{"formula": "TiTa2Al4", "sg": "I4/mmm", "xc": "PBEsol", "remark": "doubtful: the average over energy may be far from the value at the Fermi level itself, and can even change the other way", "N(E) within ~0.2 eV of EF [states/eV per atom]": 0.395}
{"formula": "barium hexafluorosilicate", "sg": "R-3m", "xc": "HSE06", "enthalpy of formation [eV atom⁻¹]": -3.71, "lab value": "formation enthalpy -2894 kJ/mol, or -3.749 eV/atom (298 K)"}
{"formula": "BaLaZn2Si2", "sg": "P-3m1", "case": "+2% biaxial strain in the (0001) plane, other dimensions held", "xc": "r²SCAN", "computed band-gap energy [eV]": 0.00}
{"formula": "ZrSi5C4Ge2", "sg": "P3m1", "xc": "r²SCAN", "enthalpy of formation [eV atom⁻¹]": 0.13}
{"formula": "NbV2C2", "sg": "R-3m", "xc": "MACE-MPA-0 (machine-learned potential)", "lowest optical-branch frequency at the BZ center (negative for an imaginary mode) [cm^-1]": 166.6}
{"formula": "Ca2LaAl9", "sg": "R-3m", "xc": "PET-OMat-S (machine-learned potential)", "enthalpy of formation [eV atom⁻¹]": -0.33}
{"formula": "Ca3MgCuAg", "sg": "I4/mmm", "xc": "r²SCAN", "N(E) within ~0.4 eV of EF [states/eV per atom]": 0.691, "maximum zone-centre vibrational frequency of the computational cell [cm^-1]": 205.1, "excess enthalpy over a mechanical mixture of P4/mmm Ca3MgAg2 and P4/mmm Ca3MgCu2 [meV per atom]": 6.778}
{"formula": "In2SbP", "sg": "P-4m2", "xc": "PET-OMAD-S (machine-learned potential)", "excess enthalpy over a mechanical mixture of F-43m InP and F-43m InSb [meV per atom]": 42.94}
{"formula": "La4Pd2Zn2BC", "sg": "I4/mmm", "case": "-1.2% strain applied along the [100] axis", "xc": "PBEsol", "lowest optical-branch frequency at the BZ center (negative for an imaginary mode) [cm^-1]": -31.23}
{"formula": "Cs2CaH2F2", "sg": "I4/mmm", "xc": "optB88-vdW", "lowest optical-branch frequency at the BZ center (negative for an imaginary mode) [cm^-1]": 55.06}
{"formula": "AgSn4", "sg": "Ccce", "xc": "BEEF-vdW", "remark": "doubtful", "N(E) within ~0.2 eV of EF [states/eV per atom]": 0.477}
{"formula": "In2GaAlP4", "sg": "P3m1", "xc": "BEEF-vdW", "computed minimum direct band gap [eV]": 0.734}
{"formula": "Cu2AgB", "sg": "R3m", "xc": "PET-OMat-S (machine-learned potential)", "lowest optical-branch frequency at the BZ center (negative for an imaginary mode) [cm^-1]": 68.45}
{"formula": "CeCuSi", "sg": "P63/mmc", "xc": "PBEsol", "N(E) within ~0.2 eV of EF [states/eV per atom]": 2.114, "spin polarization ratio near the Fermi energy [%]": 61.03, "maximum local spin moment [μB]": 0.616, "lab value": "ordered moment 1.25 μB (polycrystal, for Ce, 2.5 K, neutron powder diffraction)"}
{"formula": "Pt3Au2", "sg": "P-3m1", "case": "+3% (11-20) biaxial strain", "xc": "r2SCAN+rVV10", "N(E) within ~0.2 eV of EF [states/eV per atom]": 0.853}
{"formula": "PbZn3Se2Te2", "sg": "R3m", "xc": "r2SCAN+rVV10", "hole effective mass (harmonic mean over directions) [m0]": 0.389}
{"formula": "Na2LiRhCl6", "sg": "R3", "case": "under uniaxial strain of +1.6% in the [0001] direction, other dimensions fixed", "xc": "r²SCAN", "ε(0)": 5.6}
{"formula": "Sr2Pt3Sn", "sg": "R-3m", "xc": "vdW-DF2", "N(E) within ~0.2 eV of EF [states/eV per atom]": 0.502}
{"formula": "MoAu6Al", "sg": "P4/mmm", "xc": "rev-vdW-DF2", "remark": "not the ground state; doubtful: it includes the strain energy of another functional's geometry", "enthalpy of formation [eV atom⁻¹]": 0.13}
{"formula": "BaGa3Al4", "sg": "P4/mmm", "xc": "r2SCAN+D4", "average volume per atom [Å3/atom]": 20.7}
{"formula": "Ta2VAlN2", "sg": "P4/nmm", "xc": "PBEsol", "bulk resistivity at room temperature [uOhm cm]": 43.9}
{"formula": "AgAlSnTe4", "sg": "I-4", "xc": "HSE12s", "computed band-gap energy [eV]": 1.31}
{"formula": "Mg2Al2S3Te2", "sg": "P-3m1", "xc": "r2SCAN+D3(BJ)", "computed minimum direct band gap [eV]": 3.241}
{"formula": "Hf3TiO8", "sg": "C2/m", "case": "biaxially strained by -2.4% in the (001) plane, cell otherwise fixed", "xc": "r2SCAN+D3(BJ)", "ε(0)": 38.2}